BeZn8As6 [Cmm2, orthorhombic]
functional: r2SCAN
density ρ: 5.81 g/cm^3
decomposition energy (negative if stable): 19 meV/atom
cohesive energy per atom: 2.38 eV/atom

ZnTiMoO6 [R3, rhombohedral], gap: own, wavelength: 532, thickness: 500
functional: r²SCAN with independent particles and r²SCANh's gap, at long wavelengths
zero-frequency IPA refractive index n(0): 2.27
static birefringence Δn (IPA): 0.278

KY2BiAl2Ti2O12 [P1, triclinic]
functional: MS2
formation energy: -2.96 eV/atom

Ge5SbTe4 [I4/mmm, tetragonal]
functional: r²SCAN+rVV10, from the Fermi surface
average plasma frequency: 3.77 eV

Sr2PbTiO6(010) surface [P21/c, monoclinic]
functional: r2SCAN
specific surface energy: 0.95 J/m2

ScNbO4 [Pnc2], wavelength: 193
functional: HSE06
HSE06 refractive index at 193 nm: 2.76
birefringence at 193 nm from the HSE06 band structure: 0.284

BaSbSe2F [P21, monoclinic]
functional: r²SCAN+rVV10
V/N: 27.6 A^3/atom
expt.: BaSbSe2F (P-1): volume 26.88 Å³/atom (293 K, diffraction)

GeSi8As7 [P2/m]
functional: r²SCAN0
V/N: 24.1 A^3/atom

HgNiMn2O6(001) surface [C2/m, monoclinic]
functional: r²SCAN+U
ionization potential: 6.07 eV

RbKBaCu [P-3m1, trigonal]
functional: r2SCAN
compression modulus: 7 GPa

RuOsAl6 [Cmmm, orthorhombic], carriers: electrons, per-atom: 0.05
functional: r2SCAN
superconducting critical temperature Tc with 0.05 added electrons per atom in r2SCAN: 12.1 K
superconducting Tc from an anisotropic r2SCAN calculation with 0.05 extra electrons/atom: 12.3 K
λ (r2SCAN, electron doping of 0.05 e/atom): 0.96
Allen-Dynes logarithmic average frequency ωln for n-type doping of 0.05 carriers per atom, calculated with r2SCAN: 16.0 meV

AcH2 [Fm-3m, cubic]
functional: r2SCAN
electron-phonon resistivity at 300 K: 20.0 micro-ohm cm